ScVAlAs (Pm), +2.25% shear strain between [100] and [010] | GGA-PBEsol | density of states within about 0.2 eV of the Fermi level: 0.488 states/eV per atom | energy relative to the unstrained cell: 1.514 meV/atom | shear stress: 1.318 GPa
h-BN (P63/mmc), +1.5% biaxial strain in the (0001) plane, other dimensions held | DFT-LDA (remark: without LO-TO splitting) | highest zone-center phonon frequency: 1313 cm⁻¹ [experimental value: unstrained BN (hexagonal, AA' stacking, P63/mmc): highest zone-centre phonon = 1366 cm⁻¹ (Raman spectroscopy)]
graphane (CH) (P-3m1), sheared by +3% between the [11-20] and [1-100] axes | PBE+D3(BJ) (remark: without LO-TO splitting) | highest zone-center phonon frequency: 2913 cm⁻¹
monoclinic CoAuTe4 (P21/c), using the CoCuTe4 cell parameters | GGA-PBE | density of states within about 0.4 eV of the Fermi level: 0.516 states/eV per atom
ZrTi3O8 (P2), at 10 GPa | rigid-ion Morse (force field) (remark: without LO-TO splitting) | highest zone-center phonon frequency: 932 cm⁻¹
trigonal SrLa2Hf3O9 (P-3m1) | SevenNet-0 (machine-learned potential) | formation energy: -3.25 eV per atom
Ga2In2SeTe5, sheet | GGA-PBE (remark: doubtful) | electron affinity: 3.99 eV
orthorhombic InCrO3 (Pna21), FM ordering | HSE | calculated band gap: 3.02 eV
hexagonal Hf3Pt (P63/mmc), at 5 GPa | rSCAN | volume: 18.9 Å³ per atom
Zn2SSe (P3m1), +3% biaxial strain in the (11-20) plane | PET-OMat-S (machine-learned potential) | volume: 22.8 Å³ per atom
tetragonal Mn4AuZn3 (P4/mmm), +1% [100] uniaxial strain | GGA-PBE | volume: 14.5 Å³ per atom
Au2Bi2SnSb (Pmm2) | GGA-PBE | volume: 28.5 Å³ per atom
SiO2 (Fddd), +1% biaxial strain in the (001) plane, other dimensions held | GGA-PBEsol | mean distance to the nearest neighbour: 1.623 Å | shortest distance from Si to its first shell of neighbours: 1.619 Å | longest distance from Si to its first shell of neighbours: 1.631 Å
8H-silicon carbide, +1.5% [11-20] uniaxial strain | GGA-PBE | lattice constant a: 3.100 Å | lattice constant c: 20.22 Å | density: 3.138 g/cm³ | mean distance to the nearest neighbour: 1.896 Å | shortest distance from Si to its first shell of neighbours: 1.896 Å | longest distance from Si to its first shell of neighbours: 1.909 Å [experimental value: unstrained SiC (8H1 (ccch stacking), P63mc): a = 3.079, c = 20.147 Å; unstrained SiC (alpha, P63mc): density = 3.15 g/cm³ (single crystal)]
VTaO4 (Cmc21) | BLYP | net magnetic moment: 0.33 μB per atom
tetragonal Cs2Sn2Cl3Br3 (P4mm), (110) in-plane biaxial strain of +0.8% | GGA-PBEsol | volume: 36.6 Å³ per atom
trigonal MgZn3O4 (P3m1), (0001) in-plane biaxial strain of +1% | rigid-ion Morse (force field) | energy relative to the unstrained cell: 1.162 meV/atom | mean in-plane stress, positive in tension: 1.546 GPa
monoclinic Pb6SeTe5 (P2/m), sheared by +3% between the [100] and [001] axes | PET-MAD-S 1.6 (machine-learned potential) | energy relative to the unstrained cell: 3.513 meV/atom | shear stress: 1.109 GPa
orthorhombic Ag3Ti5 (Amm2) | GGA-PBEsol | formation energy: -0.01 eV per atom
tetragonal Ag2CaSiO4 (I-42m) | SevenNet-0 (machine-learned potential) | volume: 13.8 Å³ per atom
γ-TiCu (P4/nmm), at 16 GPa | GGA-PBE | volume: 13.1 Å³ per atom [experimental value: TiCu (P4/nmm) at ambient pressure: volume = 14.22 Å³/atom (diffraction)]
monoclinic CoNiAl2 (P21), at 9 GPa | r²SCAN | density of states within about 0.2 eV of the Fermi level: 0.702 states/eV per atom
tetragonal LaBiScAlO6 (I-4) | GGA-PBEsol | formation energy: -2.90 eV per atom
tetragonal MnFe2CoNi8 (P4/mmm), -4.5% [001] uniaxial strain | DFT-LDA | density of states within about 0.4 eV of the Fermi level: 1.091 states/eV per atom | spin polarisation near the Fermi level: -29.40 % | largest spin moment on one atom: 2.858 μB
WMoTe4, sheet, +1.6% biaxial strain in its plane | DFT-LDA | ionization potential: 5.11 eV
tetragonal Sn2ZrTiO6 (P4mm) | MACE-MPA-0 (machine-learned potential) | volume: 15.1 Å³ per atom
tetragonal CoAl5 (P4/mmm) | GGA-PBE (remark: without LO-TO splitting) | highest zone-center phonon frequency: 319 cm⁻¹
monoclinic Sc2GaAlO6 (Cm), at 5 GPa | PBE0 | calculated smallest direct gap: 6.392 eV
cubic Rb2AuGaCl6 (Fm-3m) | r²SCAN | volume: 26.2 Å³ per atom
C40 niobium disilicide | DFT-LDA | density of states within about 0.2 eV of the Fermi level: 0.380 states/eV per atom
tetragonal ScYN2 (I41/amd) | PET-OMAD-S (machine-learned potential) | bulk modulus: 173 GPa
tetragonal Si3C (P-4m2), (001) biaxial strain, ε∥ = +3.6%, ε⊥ = 0 | GGA-PBEsol | density of states within about 0.2 eV of the Fermi level: 0.093 states/eV per atom | energy relative to the unstrained cell: 31.56 meV/atom | mean in-plane stress, positive in tension: 9.051 GPa